DFT results

Formula & Space group & System & Method & Remark & Result & lab value \\
\hline
barium lutetium bismuth oxide (Ba2LuBiO6) & C2/m & - & sX-LDA & doubtful & harmonic mean of the directional hole effective masses 0.926 m_e & - \\
niobium tungsten silicide (Nb6WSi) & Pm-3 & - & r²SCAN+rVV10 & - & V/N 17 Å^3/atom & - \\
Pb2GeSiP4 & I-4 & - & hybrid DFT (HSE06) & - & calculated lowest direct bandgap 0.752 eV & - \\
scandium indium aluminum nitride (Sc2InAl2N5) & P-1 & - & SevenNet-l3i5+D3(BJ) (machine-learned potential) & - & V/N 11 Å^3/atom & - \\
La-Ru-Ni compound La4RuNi3 & Pmm2 & - & DFT (PBEsol) & - & Debye characteristic temperature from elastic data 156.4 K & - \\
C4H11NO2 & P21/c & under 3 GPa & r²SCAN+D3(BJ) & - & V/N 6 Å^3/atom & C4H11NO2 (P21/c) at ambient pressure: volume = 7.95 Å³/atom (200 K, diffraction) \\
mercury aluminum oxide (HgAl2O4) & P-42m & - & B3PW91 & - & calculated lowest direct bandgap 3.394 eV & - \\
C6H13ClN2 & Cmc21 & - & DFT (LDA) & - & calculated energy gap 4.4 eV & - \\